{"formula": "Sn4S7Te", "sg": "R3m", "case": "biaxially strained by +2% in the (0001) plane", "xc": "PBEsol", "atomic volume [Å³ per atom]": 25.0}
{"formula": "PbSnS2", "sg": "R-3m", "xc": "SevenNet-0 (machine-learned potential)", "atomic volume [Å³ per atom]": 26.1}
{"formula": "In2SeS", "sg": "P3m1", "xc": "PET-MAD-S 1.6+D3(BJ) (machine-learned potential)", "atomic volume [Å³ per atom]": 27.8}
{"formula": "BaCuGaP2", "sg": "I-4m2", "case": "-0.5% uniaxial strain along [100]", "xc": "SevenNet-0 (machine-learned potential)", "atomic volume [Å³ per atom]": 21.0}
{"formula": "Au", "xc": "LDA", "atomic volume [Å³ per atom]": 16.9, "lab value": "volume 16.88 Å³/atom (293 K, diffraction)"}
{"formula": "Li2TiWF12", "sg": "R-3m", "case": "biaxially strained by +3% in the (0001) plane", "xc": "PBE+D3(BJ)", "atomic volume [Å³ per atom]": 16.5}
{"formula": "hcp Re", "sg": "P63/mmc", "xc": "PBEsol", "atomic volume [Å³ per atom]": 14.6, "lab value": "volume 14.71 Å³/atom (diffraction)"}
{"formula": "Ni", "sg": "Fm-3m", "xc": "PBE", "atomic volume [Å³ per atom]": 10.9, "lab value": "volume 10.94 Å³/atom (293 K, diffraction)"}
{"formula": "Co3Cu4Al5", "sg": "Cmm2", "xc": "PET-OMat-S (machine-learned potential)", "atomic volume [Å³ per atom]": 13.2}
{"formula": "Pb2Si3C3Sn2", "sg": "R3m", "xc": "rev-vdW-DF2", "atomic volume [Å³ per atom]": 18.3}
{"formula": "Pb2TiSnO6", "sg": "P4/mmm", "xc": "CHGNet 0.3.0+D3(BJ) (machine-learned potential)", "atomic volume [Å³ per atom]": 13.1}
{"formula": "InB2AlN4", "sg": "P3m1", "xc": "optB88-vdW", "atomic volume [Å³ per atom]": 9.5}
{"formula": "InCu7O4", "sg": "C2/m", "case": "+2.4% biaxial strain in the (001) plane", "xc": "optB88-vdW", "atomic volume [Å³ per atom]": 14.7}
{"formula": "alpha-WO3", "sg": "P4/ncc", "xc": "CHGNet 0.3.0 (machine-learned potential)", "remark": "doubtful: this method may have relaxed the cell to another structure than the given one", "atomic volume [Å³ per atom]": 14.5, "lab value": "volume 13.74 Å³/atom (diffraction)"}
{"formula": "Al3AsSb2", "sg": "P3m1", "xc": "PET-OMAD-S+D3(BJ) (machine-learned potential)", "atomic volume [Å³ per atom]": 26.1}
{"formula": "Cu2InAlO4", "sg": "Imm2", "case": "biaxially strained by +0.5% in the (100) plane", "xc": "SevenNet-0+D3(BJ) (machine-learned potential)", "atomic volume [Å³ per atom]": 12.0}
{"formula": "SnCdO2", "sg": "P4mm", "xc": "LDA", "atomic volume [Å³ per atom]": 17.5}
{"formula": "W4Mo", "sg": "C2/m", "case": "+2.4% biaxial strain in the (100) plane", "xc": "BLYP", "atomic volume [Å³ per atom]": 17.1}
{"formula": "2H-SiGe", "case": "-2.25% uniaxial deformation along [1-100]", "xc": "PW91", "atomic volume [Å³ per atom]": 21.7}
{"formula": "CdHgSe2", "sg": "P3m1", "case": "biaxially strained by -1% in the (0001) plane", "xc": "PBEsol", "atomic volume [Å³ per atom]": 28.6}
{"formula": "GaAlNP", "sg": "Pmm2", "xc": "AM05", "atomic volume [Å³ per atom]": 15.1}
{"formula": "PbGe3SSe3", "sg": "Pm", "xc": "rev-vdW-DF2", "atomic volume [Å³ per atom]": 24.1}
{"formula": "InGaO3", "sg": "Cm", "case": "biaxially strained by +1.5% in the (100) plane", "xc": "PBE", "atomic volume [Å³ per atom]": 12.6, "lab value": "unstrained InGaO3 (P63/mmc): volume 11.42 Å³/atom (diffraction)"}
{"formula": "Zn5Se4Te", "sg": "I-4m2", "case": "-1% biaxial strain in the (100) plane", "xc": "PBE", "atomic volume [Å³ per atom]": 24.4}
{"formula": "Nd3Mn4Ga4", "sg": "I-43m", "xc": "PBE", "atomic volume [Å³ per atom]": 20.3}
{"formula": "SnPb2SiO8", "sg": "Cmm2", "xc": "r2SCAN+rVV10", "atomic volume [Å³ per atom]": 11.7}
{"formula": "Co4GeSi3", "sg": "R3", "case": "+1.5% uniaxial deformation along [0001]", "xc": "LDA", "atomic volume [Å³ per atom]": 10.8}
{"formula": "VSnS4", "sg": "P2/m", "case": "-0.8% uniaxial strain along [001]", "xc": "LDA", "atomic volume [Å³ per atom]": 18.6}
{"formula": "NaAg4Sb2", "sg": "R-3m", "xc": "PBEsol", "atomic volume [Å³ per atom]": 21.9}
{"formula": "SnGe7", "sg": "P-43m", "xc": "MACE-MPA-0 (machine-learned potential)", "atomic volume [Å³ per atom]": 24.7}
{"formula": "BaSrPb2O6", "sg": "Imm2", "xc": "PBEsol", "atomic volume [Å³ per atom]": 15.3}
{"formula": "Hf3W3C5", "sg": "Cm", "case": "biaxially strained by +1.5% in the (001) plane", "xc": "r²SCAN", "atomic volume [Å³ per atom]": 12.4}